Calculated properties

- monoclinic molybdenum diarsenide [C2/m, no. 12]: DFT-r2SCAN V/N 17.0 Å^3/atom; vs measured: MoAs2 (C2): volume = 16.77 Å³/atom (diffraction)